First-principles data

Pd2LaSi in R-3m, no. 166, same cell size and shape as LaPd2Ga
functional: PET-OMAD-S (machine-learned potential)
frequency of the lowest Γ-point optical mode (negative values denote imaginary frequencies): 70.11 1/cm

He in Pm-3n, no. 223
functional: LDA
cell volume per atom: 10.7 A^3/atom

NaS2F2 in C2/m, no. 12
functional: LDA
cell volume per atom: 14.9 A^3/atom

Sn3AgEu in I4mm, no. 107
functional: PBEsol+U
cell volume per atom: 27.0 A^3/atom

CrMo3 in Pm-3n, no. 223
functional: LAK
cell volume per atom: 15.4 A^3/atom

ordered AlP0.4As0.2Sb0.4 in R3m, no. 160, under biaxial strain of -2% in the (0001) plane
functional: PBEsol
remark: without LO-TO splitting
ω_max(Γ): 444 1/cm

In3AlP3As in Amm2, +2.4% biaxial strain in the (010) plane, other dimensions held
functional: r²SCAN
remark: doubtful
static k value: 12.9

TaGe2 in P6222, no. 180, pressurized to 10 GPa
functional: LAK
density of states N(E) averaged over approximately EF ± 0.2 eV: 0.330 states/eV per atom

SnRhV in F-43m, no. 216, same cell size and shape as TaRhSn
functional: HSE06
calculated minimum direct energy gap: 1.573 eV

BiZnP in I212121, no. 24
functional: MACE-MPA-0 (machine-learned potential)
cell volume per atom: 24.9 A^3/atom

Ba2NCl in R-3m
functional: r²SCAN
remark: without LO-TO splitting
ω_max(Γ): 363 1/cm

ordered CaZnSi0.25Ge0.75 in Imm2, no. 44
functional: r²SCAN
density of states N(E) averaged over approximately EF ± 0.4 eV: 0.231 states/eV per atom
ω_max(Γ) of the simulation cell: 325.3 1/cm
ΔE_mix vs. P63/mmc CaZnSi and P63/mmc CaZnGe: 0.248 meV per atom

Ti2Ag in I4/mmm
functional: MACE-MPA-0 (machine-learned potential)
cell volume per atom: 17.2 A^3/atom

Cu2O in Pn-3m, +2% biaxial strain in the (110) plane
functional: HSE06
calculated minimum direct energy gap: 1.964 eV
expt.: unstrained Cu2O (cuprite, Pn-3m): band gap 2.17 eV

InTi in Pmma, no. 51
functional: r²SCAN
remark: without LO-TO splitting
ω_max(Γ): 225 1/cm

AuAg3Te2 in R32, no. 155
functional: HLE16
conduction-band effective mass: 0.33 m0

InMgCsBr2Cl4 in C2, no. 5
functional: r²SCAN
volumetric mass density: 3.108 g/cm3
average nearest-neighbor distance: 2.645 angstrom
lattice constant a: 6.785 angstrom
lattice constant b: 11.33 angstrom
c-axis length: 7.999 angstrom
β (conventional cell): 94.33 °

BaZn3O4 in Cmmm
functional: PBEsol
remark: without LO-TO splitting
ω_max(Γ): 583 1/cm

IrCo3Sc2 in R-3m, no. 166
functional: r²SCAN
remark: doubtful: a missing or small moment may come from starting with too little spin, or none
density of states N(E) averaged over approximately EF ± 0.4 eV: 1.185 states/eV per atom
ω_max(Γ) of the simulation cell: 305.9 1/cm

ZnSnBaSb2 in Cmc21, no. 36, pressurized to 2 GPa
functional: r²SCAN
cell volume per atom: 30.2 A^3/atom

MoZnO4 in I41/a, no. 88
functional: DD-RSH-CAM
calculated bandgap energy: 4.24 eV
expt.: MoZnO4 (wolframite, P2/c): band gap 3.22 eV

Pt3P2 in P-4m2, no. 115
functional: r²SCAN
volumetric mass density: 13.72 g/cm3
average nearest-neighbor distance: 2.334 angstrom
lattice constant a: 3.566 angstrom
c-axis length: 6.159 angstrom
mean distance between the Pt site and its first-shell neighbors: 2.505 angstrom

PdFe5Pt2 in I4/mmm, no. 139
functional: r²SCAN
density of states N(E) averaged over approximately EF ± 0.4 eV: 0.744 states/eV per atom
spin polarization near EF: -66.88 %
ω_max(Γ) of the simulation cell: 264.3 1/cm
maximum local spin moment: 3.192 μ_B
ΔE_mix vs. Pm-3m PtPd3 and Pm-3m PtFe3: -48.99 meV per atom

BaPt2Li4 in I4/mmm
functional: HSE03
calculated bandgap energy: 0.00 eV

W2Nb2CN3 in P3m1, no. 156
functional: HSE06
remark: doubtful: it includes the strain energy of another functional's geometry
formation energy: -0.64 eV/atom

CdSbCl in P21/m
functional: PBEsol
calculated minimum direct energy gap: 0.785 eV

Pd2PtMg in P4/mmm, no. 123
functional: rVV10
formation energy: -0.51 eV/atom

GaAl4Sb5 in I-4m2
functional: SCAN0
calculated minimum direct energy gap: 2.112 eV
expt.: Al0.8Ga0.2Sb (alloy, F-43m): band gap 1.49 eV (300 K, cast ingot, p-type 8.6e17 to 2.8e18 cm-3, optical)

SnAuLa in P63mc, no. 186, (0001) biaxial strain, ε∥ = +2%, ε⊥ = 0
functional: r2SCAN+D3(BJ)
remark: doubtful: the average over energy may be far from the value at the Fermi level itself, and can even change the other way
density of states N(E) averaged over approximately EF ± 0.2 eV: 0.216 states/eV per atom

InFrTe2 in P63/mmc, no. 194
functional: PBEsol
hole eff. mass (directional harmonic avg.): 0.458 m0
Voigt–Reuss–Hill shear modulus: 12.12 GPa
Hill Young's modulus EH: 31.89 GPa
second-order elastic constant C11: 41.98 GPa
second-order elastic constant C12: 23.05 GPa

Ga2Sc2La in I4/mmm, no. 139
functional: PBEsol
frequency of the lowest Γ-point optical mode (negative values denote imaginary frequencies): 107.3 1/cm

Ga2AlTe3 in C2/m, +1.2% uniaxial strain along [010]
functional: PET-OMat-S+D3(BJ) (machine-learned potential)
E_strained − E_unstrained: 0.772 meV per atom
tension-positive uniaxial stress: 0.688 GPa